formula & symmetry & case & theory & remark & theoretical minimum vertical band gap [eV] & measured \\
\hline
LaYIn2O6 & P4/mmm & - & PBEsol & - & 1.997 & - \\
HfSiO4 & Cmmm & - & AM05 & - & 1.790 & - \\
WMoS2Se2 & P-6m2 & ε_biax = -4.5% in the (0001) plane, all other strains zero & r2SCAN & - & 1.449 & WMoS2Se2 (alloy, P63/mmc): optical gap 1.74 eV (nanostructure, UV-Vis absorbance) \\
Pb2BiTaO6 & Amm2 & - & HSE06@PBE & doubtful: the step to a band edge, which was taken from another method's bands, may not hold here & 2.800 & - \\
WO3 & P4/nmm & [001] axis strained by +2.25%, remaining dimensions unchanged & GW (G₀W₀@PBE) & - & 1.159 & unstrained WO3 (P21/c): smallest direct gap 3.5 eV (direct optical gap, photoelectrochemical) \\
MgS2 & R-3m & - & PBE & - & 1.107 & - \\
Cs2TeCl3Br3 & R3m & - & r2SCAN+rVV10 & - & 2.713 & - \\
γ-CuBr & - & - & HSE06 & - & 2.178 & band gap 2.98 eV (zincblende) \\
Ge2STe & Cm & -3% axial strain in the [010] direction & HSE06@PBE & - & 0.712 & - \\
GaN & P63/mmc & - & GW (G₀W₀@PBE) & - & 2.608 & GaN (wurtzite, P63mc): band gap 3.5 eV \\
Pb2SnS3 & P-3m1 & under 2 GPa pressure & B3LYP & - & 1.077 & - \\
GaAl5P3As3 & P3m1 & under biaxial strain of -1% in the (0001) plane & PBEsol+D3(BJ) & - & 1.734 & - \\
Mg2SnSiO6 & R3 & - & HSE06@PBE & - & 5.376 & - \\
AlB2N3 & Imm2 & [010], [001] shear strain component = +2.25% & PBE & - & 3.286 & - \\
GaInBN3 & P3m1 & - & PBE & - & 0.764 & - \\
PbAs2O6 & P-31m & on the lattice of HgAs2O6 & HSE06@PBE & - & 3.421 & - \\